DFT results

compound & space group & functional & cell volume per atom [Å3/atom] & expt. \\
\hline
monoclinic NaLiV$_{2}$O$_{6}$ & C2/c & DFT (r2SCAN) & 13 & volume 13.27 Å³/atom (diffraction) \\
monoclinic caesium superoxide & C2/m & DFT (r2SCAN) & 24 & CsO2 (I4/mmm): volume 24.55 Å³/atom (diffraction) \\
orthorhombic rubidium hydroxide & Cmc2$_{1}$ & DFT (r2SCAN) & 16 & - \\
monoclinic Li$_{4}$Ca$_{2}$MgSi$_{2}$N$_{6}$ & C2/m & DFT (r2SCAN) & 11 & - \\
trigonal Ti$_{6}$O & P$\bar{3}$1m & DFT (r2SCAN) & 15 & volume 15.43 Å³/atom (diffraction) \\
cubic CuMg$_{3}$O$_{4}$ & Pm$\bar{3}$m & DFT (r2SCAN) & 9 & - \\
La2InO2 & I4/mmm & DFT (r2SCAN) & 24 & - \\
MgGaAlS4 & I-4 & DFT (r2SCAN) & 22 & - \\
hexagonal LiSrP & P6$_{3}$/mmc & DFT (r2SCAN) & 22 & - \\
Ba5Ga6O14 & Cmc21 & r2SCAN+rVV10 & 16 & - \\
triclinic BaAl$_{2}$SiS$_{6}$ & P1 & hybrid DFT (HSE06) & 23 & - \\
tetragonal Ti$_{2}$TaSi$_{2}$ & P4/mbm & DFT (r2SCAN) & 15 & - \\
trigonal Y$_{3}$C$_{2}$ & P$\bar{3}$m1 & optB86b-vdW & 20 & - \\
orthorhombic YMoO$_{3}$ & Pnma & DFT (r2SCAN) & 12 & - \\
La2SnTe & C2/c & r2SCAN+rVV10 & 35 & - \\
rock salt lead(II) selenide & - & r2SCAN+rVV10 & 29 & volume 28.67 Å³/atom (298 K, diffraction) \\
tetragonal Ti$_{4}$H$_{9}$ & I4/mmm & DFT (r2SCAN) & 7 & - \\
orthorhombic K$_{2}$Zr$_{2}$O$_{5}$ & Pnna & r2SCAN+U & 15 & volume 15.36 Å³/atom (diffraction) \\
cubic Ti$_{6}$PtSb & Pm$\bar{3}$ & DFT (r2SCAN) & 17 & - \\
orthorhombic Sr$_{2}$Mn$_{2}$O$_{5}$ & Pbam & DFT (r2SCAN) & 12 & volume 12.58 Å³/atom (diffraction) \\
hexagonal Zr$_{2}$Mn$_{12}$GaSn$_{11}$ & P$\bar{6}$m2 & DFT (r2SCAN) & 19 & - \\
orthorhombic Nb$_{4}$Mo$_{3}$Ru & Pmmm & DFT (r2SCAN) & 16 & - \\
Ti3TaGe2C2 & P3m1 & DFT (r2SCAN) & 13 & - \\
trigonal Ta$_{3}$Mn$_{7}$FeAl & P3m1 & DFT (r2SCAN) & 14 & - \\